Computed values

formula	space group	case	functional	remark	result	observed
CaAgGaSb2	P3m1	(11-20) surface, 6.8 Å film	PET-OMAD-S (machine-learned potential)	-	surface energy per unit area 0.48 J m-2	-
(010) O4 Ta1 Ti1 surface	Cmmm, No. 65	10.1 Å thick film	SevenNet-l3i5 (machine-learned potential)	-	surface energy per unit area 0.55 J m-2	-
(010) Hf1 Pt1 Si2 surface	Pmc21, No. 26	6.8 Å thick film	LDA	doubtful: it includes the strain energy of another functional's geometry	surface energy per unit area 2.92 J m-2	-
(0001) Mg3 Sn1 surface	P63/mmc, No. 194	10.4 Å thick film	PBEsol	-	average nearest-neighbor distance ⟨dNN⟩ 3.094 Å; slab thickness d between the centres of the outermost atoms 7.814 Å; shortest interatomic distance 3.083 Å	-
herzenbergite (SnS)	-	(110) face, 3.8 Å thick film	PBE0@PBE	-	E_vac − E_CBM 3.75 eV	SnS (Pnma): electron affinity 3.65 eV (single crystal, 300 K, XPS and IPES)
BC8 Ge	-	neutral V_Ge, 32-atom supercell, referenced to the pure elements	Tersoff (force field)	-	E_form 1.89 eV	Ge (Fd-3m): vacancy formation energy 2.01 eV (from quenched-in thermal acceptors, quenching and annealing)
Ga2 O6 Zn3	R3m, No. 160	N_O (site 5 of 6), dopant: N, 5.56%	PBE+D3	-	theoretical widest band gap in the vicinity of the Fermi level 0.933 eV; theoretical energy gap between occupied and unoccupied states 0.084 eV	-
GeSb2Se4	R-3m	-	PET-OMAD-S (machine-learned potential)	doubtful: it relaxed to a cell whose proportions differ from the given one's by over 8%	bulk modulus K 51 GPa	-
CrSb2	Pnnm	(001) surface, 4.7 Å film	PBEsol	not the ground state	work function Φ 4.11 eV	-
PbSiGe2	Pmn21	(100) surface, 8.4 Å film	PBE	-	theoretical Eg 0.20 eV	-
Ge3 Si2 Sn1	P3m1, No. 156	-	PET-OMAD-S (machine-learned potential)	without LO-TO splitting	maximum zone-center phonon frequency (no LO-TO splitting) 438 1/cm	-
(110) beta-MoNi4 surface	-	8.1 Å thick film	WC	doubtful: it includes the strain energy of another functional's geometry	surface energy per unit area 2.85 J m-2	-
Mg2 O4 Sn1 Zn1	Cmmm, No. 65	-	PBEsol	-	E_f -1.77 eV/atom	-
(11-20) C1 Ta1 V1 surface	P3m1, No. 156	6.0 Å thick film	PBEsol	-	density of electronic states g(E) within roughly 0.2 eV on either side of the Fermi level 1.003 states/eV per atom	-
Hf3 S4 Se2	-	neutral Se_S (site 2 of 4) in a sheet, simulation box of 27 atoms	PBE	-	out-of-plane distance between the outermost atoms 3.075 Å; average displacement of first-nearest-neighbor atoms away from the defect site 0.014 Å; largest atomic shift in the host crystal 0.021 Å	-
Al2 In1 O6 Sc1	R3, No. 146	neutral V_In, 40-atom supercell, referenced to the pure elements	LDA	doubtful: it includes the strain energy of another functional's geometry	E_form 8.45 eV	-
(111) vacancy-ordered double perovskite Rb2PtI6 surface	-	6.4 Å thick film	PBEsol	-	surface energy per unit area 0.07 J m-2	-
Cd1 P1 Sb1 Sn1	R3m, No. 160	Se_P, substituted fraction x = 1/7	PBE	-	theoretical energy gap between occupied and unoccupied states 0.000 eV	-
Sb2 Se3	Pnma, No. 62	two-dimensional (2D) nanosheet, 4 ML	HSE06	-	theoretical lowest direct bandgap 1.319 eV	bulk Sb2 Se3 (orthorhombic, Pnma): smallest direct gap 1.17 eV (298 K)
(11-20) CuPt-ordered InGaSb2 surface	-	6.7 Å thick film	LDA	-	work function Φ 4.75 eV	-
(110) ZB InAs surface	-	8.6 Å thick film	MACE-MPA-0 (machine-learned potential)	-	surface energy per unit area 0.45 J m-2	surface energy 0.43 J/m² (single crystal, (110) face, indentation)
(001) tetragonal LaNbO4 surface	-	8.8 Å thick film	PBE	-	valence band maximum below the vacuum level 6.91 eV	-
Cs3RbH4	Pm-3m	-	PBEsol	-	electron effective mass m* 0.47 m₀	-
(100) C1 N4 Zr5 surface	C2/m, No. 12	9.3 Å thick film	PBEsol	-	average nearest-neighbor distance ⟨dNN⟩ 2.166 Å; slab thickness d between the centres of the outermost atoms 8.048 Å; shortest interatomic distance 2.048 Å	-
Ag1 Li2 Na1 S2	P-4m2, No. 115	-	LDA (VWN)	doubtful: it includes the strain energy of another functional's geometry	energy of mixing ΔE_mix (reference states: NaLiS and AgLiS, both in space group F-43m) 5.493 meV/atom	-
S2 W1	P63/mmc, No. 194	two-dimensional (2D) nanosheet, 1-layer-thick film	MS2	-	E_vac − E_CBM 3.87 eV	S2 W1 (R3m): electron affinity 3.62 eV (film, 1 layer, inverse photoemission with UPS)
IrSbTe	Pca21	(100) surface, 12.8 Å film	PBE	-	E_vac − E_CBM 4.59 eV	-
FeNiB2	Pmn21	(010) surface, 15.6 Å film	LDA	doubtful	density of electronic states g(E) within roughly 0.2 eV on either side of the Fermi level 0.640 states/eV per atom	-
N5 Sc3 Y2	C2/m, No. 12	-	HSEsol	-	theoretical Eg 0.88 eV	-
InCu3O2	P2	(100) surface, 13.6 Å film	PBEsol	-	average nearest-neighbor distance ⟨dNN⟩ 1.902 Å; slab thickness d between the centres of the outermost atoms 12.06 Å; shortest interatomic distance 1.793 Å	-
As3 Ge2 P1 Zn2	C2, No. 5	-	SevenNet-l3i5 (machine-learned potential)	-	cell volume per atom 22.7 Å3/atom	-
La2 Mo1 N4 Ti1	P-6m2, No. 187	neutral Ti_Mo, simulation box of 32 atoms	LDA	-	density of electronic states g(E) within roughly 0.4 eV on either side of the Fermi level 0.238 states/eV per atom	-